First-principles data

MACE-MPA-0 (machine-learned potential) run on ordered Sn1.5Ge1.5P4 (R-3m, no. 166) finished: shear modulus (VRH average) = 16.87 GPa, aggregate Young's modulus Y (VRH) = 46.77 GPa, stiffness matrix element C11 = 98.43 GPa, stiffness matrix element C12 = 56.93 GPa, stiffness matrix element C13 = 50.44 GPa, stiffness matrix element C33 = 105.3 GPa
revTPSS run on ordered In0.5Al0.5P (P3m1, no. 156) finished: mean atomic volume = 23 A^3/atom
PET-OMAD-S (machine-learned potential) run on Zr3CN (R3m, no. 160) finished: shear modulus (VRH average) = 84.36 GPa, aggregate Young's modulus Y (VRH) = 214.0 GPa, stiffness matrix element C11 = 298.9 GPa, stiffness matrix element C12 = 75.69 GPa, stiffness matrix element C13 = 86.16 GPa, stiffness matrix element C33 = 292.9 GPa
PBE run on NaFe4Sb12 (Im-3), +4.5% biaxial strain in the (001) plane finished: magnetic moment per atom = 0.2 μB per atom
PET-OMat-S (machine-learned potential) run on Zn4Pb4S7Se (Cm, no. 8) (remark: without LO-TO splitting) finished: highest Γ-point phonon frequency = 323 1/cm
HSE06 run on quartz (silica) (P3_121, no. 152), -0.5% equibiaxial strain in (0001) finished: calculated smallest valence-to-conduction band gap at the same k-point = 7.747 eV; vs experiment: unstrained SiO2 (P42/mnm): optical gap 8.75 eV (single crystal, 290 K, optical absorption threshold)
HSE06 run on chalcopyrite copper gallium diselenide finished: calculated band gap = 1.1 eV; vs experiment: band gap 1.7 eV (chalcopyrite)
PBE run on cubic titanium hydride, -0.75% equibiaxial strain in (110) (remark: without LO-TO splitting) finished: highest Γ-point phonon frequency = 1308 1/cm
LDA run on Cu3SbS4 (I-43m, no. 217) finished: density of states within about 0.2 eV of the Fermi energy = 0.182 states/eV per atom
PBEsol run on Ag4AsBr (R-3m, no. 166) finished: ρ = 7.603 g/cc, ⟨dNN⟩ = 2.628 angstrom, cell parameter a = 4.509 angstrom, c-axis lattice parameter = 21.82 angstrom, average distance from the Br site to its 2 nearest neighbors = 2.825 angstrom
LAK run on SnBiPd2 (P-6m2, no. 187) finished: mean atomic volume = 23 A^3/atom
MACE-MPA-0 (machine-learned potential) run on pentlandite nonacobalt octasulfide, -1.5% equibiaxial strain in (110) finished: mean atomic volume = 14 A^3/atom; vs experiment: unstrained Co9S8 (Fm-3m): volume 14.39 Å³/atom (diffraction)
rev-vdW-DF2 run on GeSb2Se4, freestanding sheet, -1.5% in-plane biaxial strain finished: E_strain = 3.530 meV atom⁻¹, mean normal membrane stress (tension positive) = -1.905 N/m
MACE-MPA-0 (machine-learned potential) run on HgZnSSe (Pmm2, no. 25), +1.5% equibiaxial strain in (001) finished: mean atomic volume = 25 A^3/atom
PBE+D3(BJ) run on AlB5As6 (P-6m2) finished: E_f = 0.7 eV/atom
r2SCAN run on ordered Zr0.5Ti0.5O2 (I-4m2, no. 119) (remark: without LO-TO splitting) finished: highest Γ-point phonon frequency = 662 1/cm; vs experiment: Zr0.5Ti0.5O2 (alloy, Pbcn): highest zone-centre phonon 799 cm⁻¹ (Raman spectroscopy)